DFT results

formula	symmetry	system	functional	remark	magnetic moment [μ_B/atom]	experiment
Cd2Mn2O7	Fd-3m, cubic	-	WC	-	0.36	-
SrRuO3	I4/mcm	-3% biaxial strain in the (001) plane, other dimensions held	r2SCAN	-	0.40	SrRuO3 (Pnma): net moment 0.324 μB/atom (roughly, extrapolated to 0 K, by SQUID magnetometry, on a single crystal)
Fe6HgSi4	R-3m	-	PBE	-	0.00	-
HfCrC	P3m1, trigonal	-	revPBE	-	0.33	-
CoAgAl	P3m1, trigonal	-	WC	-	0.35	-
MnNiZnSn	P4mm, tetragonal	-	PBE	-	0.85	-
CrRe11B4	Amm2, orthorhombic	-	PBE	-	0.00	-
L10 FePt	-	-	SCAN	-	1.74	net moment 1.7 μB/atom
HfZrVSe6	P3m1	-	BLYP	-	0.21	-
L12 PtNi3	Pm-3m, cubic	-	PBEsol	-	0.65	saturation moment per atom 0.38 μB (Cu3Au type (L1_2), ordered, annealed, ordered; extrapolated to 0 K)
Fe3Pt2Ni5	C2/m, monoclinic	+4.5% (001) biaxial strain	LDA	-	1.22	-
Ti2RuFeO6	R3, rhombohedral	-	r2SCAN	-	0.40	-
Fe2Ni5	C2/m, monoclinic	+1.5% (001) biaxial strain	PBEsol	-	1.18	-
CoRu	R-3m, rhombohedral	-	LDA	not the ground state	0.00	-
FeSe	P6_3/mmc, hexagonal	-	LDA	-	0.92	-
PdCo2Pt3Ni2	P4mm, tetragonal	-	r2SCAN	-	0.90	-
Li2MnO2	P-3m1, trigonal	-	PBEsol+U	-	1.00	-
NaMnH3	Pm-3m, cubic	-	PBE0	not the ground state	0.00	-
Co2Ni2Pb3Sb9	Cm, monoclinic	-	PBE	-	0.00	-
BaTi2HfO6	R32	at 9 GPa	PBEsol	-	0.10	-
KMnS2	C2/c, monoclinic	-	PBE	-	0.50	-
FeTaO4	C2/m	-	HSE06	-	0.83	-
W2Re2SeTe7	P3m1	-	r2SCAN	-	0.17	-
L12 MnZn3	-	-	PBE	not the ground state	0.65	-